{"formula": "ZrTa2AlC2", "sg": "P63/mmc", "case": "(10-10) surface", "xc": "r2SCAN meta-GGA", "fluorine adsorption energy calculated with the r²SCAN functional [eV]": -1.887}
{"formula": "InCo2Zr2", "sg": "P4/mbm, No. 127", "xc": "r2SCAN meta-GGA", "elongation of the crystal's equilibrium form": 1.01, "equilibrium morphology flatness": 1, "Wulff area ratio A_{hkl}/A_total for the dominant form [%]": 35, "Wulff-averaged surface energy [J m-2]": 1.82, "nanoparticle formation energy (size 5 nm) [eV atom⁻¹]": -0.099, "equilibrium crystal shape (ECS) sphericity Ψ": 0.96}
{"formula": "(001) AgAsO2 surface", "sg": "C2, No. 5", "xc": "r2SCAN meta-GGA", "surface formation energy [J m-2]": 0.35}
{"formula": "In4Ba9H", "sg": "I4/m, No. 87", "xc": "r2SCAN+rVV10", "net magnetization [Bohr magnetons per atom]": 0.00}
{"formula": "BiAgO2", "sg": "P21/m, No. 11", "xc": "r2SCAN+D4", "min ω_opt(Γ) [1/cm]": 59, "highest Γ-point phonon frequency including LO–TO splitting [1/cm]": 633, "out-of-plane ε_0": 19.65}
{"formula": "PtScSi2", "sg": "Pnma, No. 62", "xc": "r2SCAN meta-GGA", "average energy of a set of vacancies [eV]": 2.11}
{"formula": "(100) Sc2O5Te surface", "sg": "P21/c, No. 14", "xc": "r2SCAN meta-GGA", "VBM depth below vacuum [eV]": 6.09}
{"formula": "Ta5Ru6Rh", "sg": "Immm", "case": "(100) surface", "xc": "GGA-PBEsol", "surface formation energy [J m-2]": 2.83}
{"formula": "(110) ZnHf surface", "sg": "Pm-3m, No. 221", "xc": "r2SCAN meta-GGA", "surface formation energy [J m-2]": 1.95}
{"formula": "wurtzite InP", "sg": "P63mc, No. 186", "xc": "HSE06+D3", "net magnetization [Bohr magnetons per atom]": 0.00}
{"formula": "ThCu2Rb2Se4", "sg": "C2/m, No. 12", "case": "neutral Cu vacancy", "xc": "r2SCAN meta-GGA", "change in total supercell magnetisation on introducing a vacancy [μB]": 0.00}
{"formula": "LaPr3Co8P8", "sg": "P4/mmm", "xc": "r2SCAN meta-GGA", "volumetric mass density [g cm⁻³]": 6.84, "energy above the lowest-energy combination of other phases [meV per atom]": 0, "N(E_F) [per eV per atom]": 0.51}
{"formula": "(111) NdLiS2 surface", "sg": "P21/c, No. 14", "xc": "r2SCAN+rVV10", "remark": "perhaps lowered by a distortion", "surface formation energy [J m-2]": 0.78}
{"formula": "Ga2Ni3Ca", "sg": "P6/mmm, No. 191", "xc": "r2SCAN+rVV10", "net magnetization [Bohr magnetons per atom]": 0.00}
{"formula": "Ba3Ga3N5", "sg": "C2/c", "case": "(100) surface", "xc": "learned potential, on a structure that it relaxed and DFT didn't", "ΔE_H* (MLFF energy and relaxation, not DFT-relaxed) [eV]": -0.82, "N2 adsorption energy from a machine learning potential (structure relaxed with that potential, not DFT) [eV]": -0.20, "H adsorption energy minus N2 adsorption energy from a machine-learned potential (geometry optimised with that potential, not DFT) [eV]": -0.62}
{"formula": "AlInAg2Se4", "sg": "I-4, No. 82", "xc": "HSE06 hybrid DFT", "calculated energy gap [eV]": 1.60}
{"formula": "MnCd15O16", "sg": "Im-3m, No. 229", "xc": "HSE06 hybrid DFT", "formation energy [eV atom⁻¹]": -1.08}
{"formula": "Bi4Cd3As2", "sg": "P-1, No. 2", "xc": "r2SCAN+rVV10", "calculated energy gap [eV]": 0.00}
{"formula": "NiW2B2", "sg": "Immm, No. 71", "xc": "r2SCAN meta-GGA", "shear modulus μ [GPa]": 210, "Young's modulus [GPa]": 524}
{"formula": "(105) Th5AsSe4 surface", "sg": "Immm, No. 71", "xc": "r2SCAN meta-GGA", "surface formation energy [J m-2]": 0.68}
{"formula": "Cr3Si", "sg": "Pm-3n, No. 223", "xc": "r2SCAN meta-GGA", "largest site-resolved magnetic moment [μB]": 1.01, "magnetization [T]": 0.00, "spin polarization ratio at the Fermi energy (absolute value) [%]": 0.00, "energy gain of the FM state over the most stable alternative spin configuration [meV per magnetic atom]": -8}
{"formula": "(010) Nb4Bi5KO18 surface", "sg": "Cm, No. 8", "xc": "HSE06, as a correction to r2SCAN+rVV10", "remark": "from the mean of two faces 2.6 eV apart", "ionization potential from the HSE06 hybrid functional [eV]": 6.29, "HSE06 electron affinity [eV]": 2.37}
{"formula": "Y4P3S", "sg": "I4/mmm, No. 139", "xc": "RPBE", "adsorption energy of atomic nitrogen at the GGA-RPBE level [eV]": 0.56}
{"formula": "BiSnPt2Ba", "sg": "P21/m, No. 11", "xc": "r2SCAN+rVV10", "bulk elastic modulus [GPa]": 90}
{"formula": "TmCuSb2", "sg": "P4/nmm", "xc": "r2SCAN meta-GGA", "remark": "4f moments left out", "net magnetization [Bohr magnetons per atom]": 0.00}
{"formula": "delafossite AgAlO2", "sg": "R-3m", "xc": "r2SCAN meta-GGA", "volumetric mass density [g cm⁻³]": 6.29, "energy above the lowest-energy combination of other phases [meV per atom]": -59, "atomisation energy per atom [eV atom⁻¹]": 5.22}
{"formula": "(11-21) Au5Sr surface", "sg": "P6/mmm, No. 191", "xc": "r2SCAN meta-GGA", "vacuum work function [eV]": 4.08}
{"formula": "(001) FeMnY2O6 surface", "sg": "P21/c, No. 14", "case": "on: cation", "xc": "r2SCAN+U", "remark": "with the H2O split", "H2O adsorption energy (ΔE_ads) at a cationic metal or metalloid center [eV]": -2.05, "cation-site adsorption energy of H2O relative to that of NH3 [eV]": -0.88}
{"formula": "In2Si2O7", "sg": "C2/m, No. 12", "xc": "r2SCAN meta-GGA", "O vacancy formation energy E_vac at the surface [eV]": 3.07}
{"formula": "SnLi2TeO6", "sg": "Pnn2, No. 34", "xc": "HSE06+D3", "calculated energy gap [eV]": 4.55, "experimental value": "band gap = 4.0 eV"}
{"formula": "Lu2S3", "sg": "Fddd, No. 70", "case": "spin polarisation off", "xc": "r2SCAN meta-GGA", "V/N [Å^3/atom]": 24.0}
{"formula": "Sb2Se3", "sg": "P-3m1", "xc": "r2SCAN+rVV10", "E_exfol [meV Å⁻²]": 19.7, "non-dispersion part of the exfoliation energy [meV Å⁻²]": 4.07}